{"compound": "tetragonal MgC2", "space_group": "P4_2/mnm", "method": "r2SCAN50", "calculated energy gap [eV]": 6.52}
{"compound": "cubic UV2", "space_group": "Fd-3m", "system": "under uniaxial strain of +1.5% in the [001] direction", "method": "r2SCAN+SOC", "calculated energy gap [eV]": 0.00}
{"compound": "tetragonal ZrTe3", "space_group": "P4/mmm", "method": "revTPSS", "calculated energy gap [eV]": 0.00, "measured": "ZrTe3 (monoclinic, P21/m): band gap = 0 eV (a metal, no gap)"}
{"compound": "C2H2N2S2", "space_group": "Pbca", "system": "at 4.5 GPa", "method": "evGW0@r2SCAN", "remark": "doubtful: the cells may differ in a second way, such as a distortion that only some of them made, so their differences needn't come from the stated change", "calculated energy gap [eV]": 4.73}
{"compound": "tetragonal K2CaTa2O7", "space_group": "I4/mmm", "method": "r2SCAN+rVV10", "calculated energy gap [eV]": 2.57}
{"compound": "monoclinic CrPd6Au2", "space_group": "C2/m", "method": "hybrid DFT (HSE06)", "remark": "not the ground state", "calculated energy gap [eV]": 0.00}
{"compound": "CdI2-type ZrTe2", "system": "under uniaxial strain of -1% in the [11-20] direction", "method": "HSE06+D3(BJ)", "calculated energy gap [eV]": 0.00}
{"compound": "rhombohedral Mo3WSe8", "space_group": "R3m", "method": "r2SCANh", "calculated energy gap [eV]": 1.61}
{"compound": "orthorhombic ZnHg4SeTe4", "space_group": "Imm2", "method": "hybrid DFT (HSE06)", "calculated energy gap [eV]": 0.16}
{"compound": "γ′-Ni3Al", "space_group": "Pm-3m", "system": "under biaxial strain of -1% in the (001) plane", "method": "DFT (PBEsol)", "calculated energy gap [eV]": 0.00, "measured": "unstrained Ni3Al (Cu3Au type, Pm-3m): band gap = 0 eV (a metal, no gap)"}
{"compound": "triclinic C24H18N6", "space_group": "P-1", "system": "P = 1 GPa", "method": "DFT (LDA)", "remark": "doubtful: the gap is so narrow that the bands may be crossed or inverted", "calculated energy gap [eV]": 0.14}
{"compound": "Cr2GeN", "space_group": "P63/mmc", "method": "v2-sregTM", "calculated energy gap [eV]": 0.00}
{"compound": "tetragonal Ba3CaTa4Ir4", "space_group": "I4mm", "system": "under uniaxial strain of +0.8% in the [100] direction", "method": "DFT (r2SCAN)", "calculated energy gap [eV]": 0.00}
{"compound": "hexagonal Nb2NiAl3", "space_group": "P6_3/mmc", "system": "under biaxial strain of -1.2% in the (10-10) plane", "method": "AM05", "calculated energy gap [eV]": 0.00}
{"compound": "trigonal InTe2", "space_group": "P-3m1", "system": "under biaxial strain of +1% in the (10-10) plane", "method": "r2SCAN+SOC", "calculated energy gap [eV]": 0.00}
{"compound": "Mo2S3Te", "system": "sheet", "method": "GW (G0W0@r2SCAN)", "calculated energy gap [eV]": 2.20}
{"compound": "orthorhombic Zn4SSe3", "space_group": "Amm2", "system": "under uniaxial strain of -1.5% in the [010] direction", "method": "GLLB-SC", "calculated energy gap [eV]": 2.45}
{"compound": "orthorhombic Ir2Rh4Al3Ga3", "space_group": "Pmmm", "system": "under uniaxial strain of +0.8% in the [100] direction", "method": "hybrid DFT (HSE06)", "calculated energy gap [eV]": 0.00}
{"compound": "hexagonal Fe2InN", "space_group": "P6_3/mmc", "method": "DFT (LDA)", "calculated energy gap [eV]": 0.00}
{"compound": "trigonal Hf2SSe3", "space_group": "P3m1", "system": "-3% (0001) biaxial strain, out-of-plane dimension fixed", "method": "hybrid DFT (HSE06)", "calculated energy gap [eV]": 0.72, "measured": "unstrained Hf2SSe3 (alloy, P-3m1): band gap = 1.35 eV (300 K, optical absorption edge)"}
{"compound": "Cd2OTe", "space_group": "I-42d", "system": "+0.75% biaxial strain in the (100) plane", "method": "DFT (PBEsol)", "calculated energy gap [eV]": 0.00}
{"compound": "monoclinic C2H6Mg", "space_group": "P2_1/c", "method": "SCAN+rVV10", "calculated energy gap [eV]": 2.95}
{"compound": "orthorhombic Pd2InPb3", "space_group": "Fmm2", "method": "DFT (PBEsol)", "calculated energy gap [eV]": 0.00}
{"compound": "alpha-WCl6", "method": "HSE06+D3", "calculated energy gap [eV]": 2.78}
{"compound": "trigonal VCrGaC", "space_group": "P-3m1", "method": "HISS", "calculated energy gap [eV]": 0.00}
{"compound": "orthorhombic LiMgFeO3", "space_group": "Imm2", "system": "under uniaxial strain of +1.5% in the [001] direction", "method": "DD-RSH-CAM", "calculated energy gap [eV]": 5.29}
{"compound": "V8CrMo3", "space_group": "C2/m", "method": "hybrid DFT (HSE06)", "calculated energy gap [eV]": 0.00}
{"compound": "triclinic SeS", "space_group": "P1", "system": "P = 1.5 GPa", "method": "HSE06+D3", "calculated energy gap [eV]": 2.21}
{"compound": "Mg2ScSbO6", "space_group": "R3", "method": "BEEF-vdW", "calculated energy gap [eV]": 3.61}
{"compound": "trigonal Lu2Pt3PdGa2", "space_group": "P3m1", "method": "MS-B86bl", "calculated energy gap [eV]": 0.00}
{"compound": "monoclinic CSe2", "space_group": "C2/c", "method": "r2SCAN+D3(BJ)", "calculated energy gap [eV]": 2.15}
{"compound": "C12H4P2Se2", "space_group": "P-1", "system": "at 6 GPa", "method": "HSEsol", "calculated energy gap [eV]": 0.68}